## YCoIn$_{5}$ (space group P4/mmm)
PBEsol results
volume: 21 Å³ per atom

## Ba3Sr3Pb2SbGe3 (space group C2), -2% biaxial strain in the (010) plane
r2SCAN results
density of states within about 0.4 eV of the Fermi level: 0.483 states/eV per atom
energy relative to the unstrained cell: 6.769 meV/atom
mean in-plane stress, positive in tension: -1.616 GPa

## InB$_{3}$N$_{2}$P$_{2}$ (space group Pm)
PBEsol results
density: 3.353 g/cm³
mean distance to the nearest neighbour: 1.697 Å
lattice constant a: 4.989 Å
lattice constant b: 2.612 Å
lattice constant c: 9.020 Å
β of the conventional cell: 91.50 °

## Zn$_{3}$Al$_{2}$S$_{5}$Se (space group R3)
revPBE0 results
calculated smallest direct gap: 4.213 eV
median energy of the optical transitions: 8.238 eV

## YMnCoGe2 (space group I-4m2)
PBEsol results
density of states within about 0.2 eV of the Fermi level: 0.969 states/eV per atom
spin polarisation near the Fermi level: -40.89 %
largest spin moment on one atom: 2.315 μB
magnetocrystalline anisotropy (positive for an easy axis): 0.032 meV/atom
magnetocrystalline anisotropy per volume (positive for an easy axis): 0.321 MJ/m³
orbital moment of the most magnetic element: 0.013 μB

## CeNi (space group Cmcm)
HSEsol+SOC results
density of states within about 0.2 eV of the Fermi level: 0.656 states/eV per atom
mean Fermi velocity: 2.774 10⁵ m/s

## Cr3Si-type Mo$_{3}$Si, -3% uniaxial strain along [001]
PBEsol results
remark: doubtful
density of states within about 0.2 eV of the Fermi level: 0.491 states/eV per atom

## hcp Al (space group P6$_{3}$/mmc), +1.8% shear strain between [0001] and [11-20]
PBEsol results
density of states within about 0.2 eV of the Fermi level: 0.422 states/eV per atom
mean Fermi velocity: 14.57 10⁵ m/s

## CsNdO$_{2}$ (space group R$\bar{3}$m)
PBEsol results
remark: doubtful: the run may have ended in a false, metastable or unconverged electronic or spin state
density of states within about 0.2 eV of the Fermi level: 1.169 states/eV per atom
mean Fermi velocity: 0.677 10⁵ m/s
spin polarisation near the Fermi level: 99.44 %

## Bi2GaSbTe6 (space group Pm), Pm order with 50% unlike pairs
r²SCAN+rVV10 results
energy relative to the Pm order with 30% unlike pairs: -3.942 meV/atom

## Sr$_{2}$CoPO$_{6}$ (space group Fm$\bar{3}$m)
PBEsol+SOC results
net magnetic moment: 0.4 μB per atom

## Ru2IrO6 (space group P-3m1), +1.6% biaxial strain in the (0001) plane, other dimensions held
r2SCAN results
density of states within about 0.2 eV of the Fermi level: 0.335 states/eV per atom
mean in-plane stress, positive in tension: 10.52 GPa

## CaPd6Bi (space group Amm2)
PBEsol results
density of states within about 0.4 eV of the Fermi level: 0.533 states/eV per atom
energy relative to the P4/mmm order: -2.960 meV/atom

## NiMo (space group Pm$\bar{3}$m)
revTPSS results
formation energy: 0.3 eV per atom

## LiVO$_{3}$ (space group R$\bar{3}$)
r²SCANh results
calculated band gap: 3.9 eV
measured: LiVO3 (C2/c): band gap = 3.1 eV (powder, 295 K, diffuse reflectance)

## GeSb$_{2}$Te$_{4}$ (space group R3m)
r²SCAN+rVV10 results
volume: 32 Å³ per atom

## IrSbTe (space group P21/c)
mBEEF results
density of states within about 0.4 eV of the Fermi level: 0.073 states/eV per atom

## K$_{2}$BiSbO$_{4}$ (space group C2)
MACE-MPA-0+D3(BJ) (machine-learned potential) results
shear modulus (Hill average): 19.54 GPa
Young's modulus (Hill average): 48.58 GPa
Poisson's ratio (Hill average): 0.243
longitudinal speed of sound in a polycrystal: 3.302 km/s
transverse speed of sound in a polycrystal: 1.923 km/s
elastic Debye temperature: 239.8 K

## V$_{4}$NbCN$_{4}$ (space group R3m)
MACE-MPA-0 (machine-learned potential) results
bulk modulus: 294 GPa

## Th$_{2}$NiSnN$_{2}$As$_{2}$ (space group P$\bar{4}$m2)
HSE06 results
calculated band gap: 0.0 eV

## YScCu$_{2}$O$_{2}$Se$_{2}$ (space group P4mm)
WC results
hole mass (harmonic mean over directions): 0.518 m_e

## AlB2-type TaB$_{2}$, on the lattice of MoB2
PET-OMat-S (machine-learned potential) results
elastic constant C44: 247.5 GPa
Poisson's ratio (Hill average): 0.243
longitudinal speed of sound in a polycrystal: 6.639 km/s
transverse speed of sound in a polycrystal: 3.868 km/s
elastic Debye temperature: 618.8 K
measured: unstrained TaB2 (P6/mmm): Debye temperature = 545 K

## Sn2ZrS4Te2 (space group P-3m1), at 6 GPa
rev-vdW-DF2 results
volume: 23 Å³ per atom

## Ce2AsCl2I (space group P4mm), +1% uniaxial strain along [001]
optB86b-vdW results
net magnetic moment: 0.3 μB per atom

## V$_{5}$ZnC$_{2}$ (space group Immm)
PET-OMat-S (machine-learned potential) results
shear modulus (Hill average): 89.02 GPa
Young's modulus (Hill average): 232.1 GPa
Poisson's ratio (Hill average): 0.303
longitudinal speed of sound in a polycrystal: 7.119 km/s
transverse speed of sound in a polycrystal: 3.782 km/s
elastic Debye temperature: 557.8 K

## PuSn$_{3}$ (space group Pm$\bar{3}$m)
r2SCAN results
remark: not the ground state
formation energy: -0.4 eV per atom

## NaMg$_{2}$InSe$_{4}$ (space group I$\bar{4}$2m)
r2SCAN results
volume: 28 Å³ per atom

## LaYNi4Ga2 (space group P-6m2), +3.6% biaxial strain in the (0001) plane, other dimensions held
r2SCAN results
density of states within about 0.2 eV of the Fermi level: 0.634 states/eV per atom
energy relative to the unstrained cell: 34.47 meV/atom
mean in-plane stress, positive in tension: 8.186 GPa

## SnCdTe2 (space group R3m)
r2SCAN results
formation energy: -0.3 eV per atom

## L12 CrPd3 (space group Pm-3m), +1.6% biaxial strain in the (001) plane
WC results
net magnetic moment: 0.0 μB per atom

## NaNi$_{2}$AlSe$_{4}$ (space group I$\bar{4}$2m)
PET-OMat-S (machine-learned potential) results
formation energy: -0.5 eV per atom

## V$_{2}$TaIr$_{9}$ (space group P4/mmm)
PBEsol results
volume: 14 Å³ per atom